First-principles data

Experiment gives Cs2MoCl6 (Fm-3m) a volume of 29.58 Å³/atom (293 K, diffraction). When Cs2MoCl6 in I4/mmm is calculated with r2SCAN+rVV10, the cell volume per atom is 29.4 A^3/atom. When Tl5Ag(PO4)2 in P1 is calculated with r2SCAN+rVV10, the cell volume per atom is 18.0 A^3/atom. We ran r2SCAN+rVV10 on KCuZrS3 in Cmcm and found that its cell volume per atom is 21.1 A^3/atom. When Na3(SeO4)F in P-43m is calculated with DFT-r2SCAN, the cell volume per atom is 13.9 A^3/atom. We ran HSE06+D3 on Ga(NH3)H3 in Cmc2_1 and found that its cell volume per atom is 9.7 A^3/atom. When NaTa3O7 in I-4m2 is calculated with r2SCAN+rVV10, the cell volume per atom is 11.9 A^3/atom. When ZrCl4 (P2/c) is measured, the volume is 27.82 Å³/atom (diffraction). When ZrCl4 in P2_1/c is calculated with r2SCAN+D4, the cell volume per atom is 26.8 A^3/atom. We ran DFT-r2SCAN on Li3Cu2SbO6 in C2/m and found that its cell volume per atom is 9.7 A^3/atom. We ran r2SCAN+D4 on HfNI in Cmcm and found that its cell volume per atom is 25.4 A^3/atom. When Mo4ReP5 in P-6m2 is calculated with DFT-r2SCAN, the cell volume per atom is 14.3 A^3/atom. We ran DFT-r2SCAN on Sr2PtH4 in I4/mmm and found that its cell volume per atom is 14.6 A^3/atom. In experiments on MgIr2 (P63/mmc), the volume is 16.17 Å³/atom (diffraction). When MgIr2 in P6_3/mmc is calculated with DFT-r2SCAN, the cell volume per atom is 16.2 A^3/atom. We ran DFT-r2SCAN on Ir3PtBe4 in Im-3m and found that its cell volume per atom is 10.9 A^3/atom. In experiments on Cs2ReCl6 (Fm-3m), the volume is 29.96 Å³/atom (diffraction). We ran r2SCAN+rVV10 on Cs2ReCl6 in Fm-3m and found that its cell volume per atom is 29.2 A^3/atom. When KMn2PSe in Cmcm is calculated with r2SCAN+rVV10, the cell volume per atom is 22.6 A^3/atom. We ran r2SCAN+rVV10 on NbS2ICl in Cm and found that its cell volume per atom is 25.7 A^3/atom. We ran r2SCAN+rVV10 on RbY2CuSe4 in Cmcm and found that its cell volume per atom is 25.9 A^3/atom. When Th2NiAs2Po4 in Amm2 is calculated with r2SCAN+rVV10, the cell volume per atom is 28.1 A^3/atom. When BaPt2Bi2 in I4/mmm is calculated with DFT-PBEsol, the cell volume per atom is 26.9 A^3/atom. When LiIO3 (P63) is measured, the volume is 13.44 Å³/atom (diffraction). We ran DFT-r2SCAN on hexagonal LiIO3 and found that its cell volume per atom is 13.4 A^3/atom. We ran DFT-PBEsol on MgHfOs2 in Fm-3m and found that its cell volume per atom is 15.8 A^3/atom. Experimentally, LaP3O9 (C2221) has a volume of 13.90 Å³/atom (diffraction). When LaP3O9 in C2221 is calculated with DFT-r2SCAN, the cell volume per atom is 14.0 A^3/atom. We ran rev-vdW-DF2 on GaReNCl7 in Cm and found that its cell volume per atom is 25.9 A^3/atom. We ran optB86b-vdW on NaSbTe2 in R-3m and found that its cell volume per atom is 31.4 A^3/atom. When ZnGa2AsP2H3Se in Cmc2_1 is calculated with DFT-HSE06, the cell volume per atom is 18.5 A^3/atom. When Nb2B2C in P63/mmc is calculated with r2SCAN+rVV10, the cell volume per atom is 10.1 A^3/atom. When Be6NbO7(BO3) in P2 is calculated with DFT-r2SCAN, the cell volume per atom is 8.9 A^3/atom. We ran DFT-r2SCAN on NaNbWB6 in R3m and found that its cell volume per atom is 9.0 A^3/atom. Measurements on CsGa(SeO3)2 (C2/m) find a volume of 16.47 Å³/atom (173 K, diffraction). We ran DFT-r2SCAN on CsGa(SeO3)2 in R-3m and found that its cell volume per atom is 16.7 A^3/atom. When LaPd2Al3 (P6/mmm) is measured, the volume is 18.51 Å³/atom (diffraction). We ran DFT-r2SCAN on LaPd2Al3 in P6/mmm and found that its cell volume per atom is 18.6 A^3/atom. We ran DFT-r2SCAN on ThNbGe in P4/nmm and found that its cell volume per atom is 22.8 A^3/atom. When Hf2S in P-3m1 is calculated with DFT-r2SCAN, the cell volume per atom is 19.3 A^3/atom.